DFT results

Within PBE, tetragonal LiSi$_2$B in No. 138 is found to have a net magnetic moment μ of 0.0 Bohr magnetons per atom.
trigonal W$_2$ScKO$_8$ in No. 164 was studied in HSE06, where its V/N equals 18 Å^3/atom.
rhombohedral SnF$_3$ in No. 148 was studied in PBE, where its formation energy from the elements equals -2.4 eV per atom.
When RbH2PO4 (Fdd2) is measured, the volume is 13.04 Å³/atom (diffraction). Within rev-vdW-DF2, triclinic RbH$_2$PO$_4$ in No. 1 is found to have a V/N of 14 Å^3/atom.
orthorhombic LuLiSiO$_4$ in No. 60 was studied in HSE06, where its formation energy from the elements equals -3.1 eV per atom.
orthorhombic ThCs$_2$O$_3$ in No. 36 was studied in HSE06, where its theoretical direct gap E$_g$^dir equals 4.11 eV.
Within G₀W₀@r2SCAN, hexagonal NbNaSe$_2$ in No. 194 is found to have a minimum direct G0W0 band gap (r2SCAN starting point) of 1.64 eV and a difference between the direct and fundamental band gaps (G0W0 from r2SCAN) of 0.57 eV.
trigonal Sc$_2$Cs$_3$Br$_9$ in No. 164 was studied in r2SCAN+rVV10, where its V/N equals 33 Å^3/atom.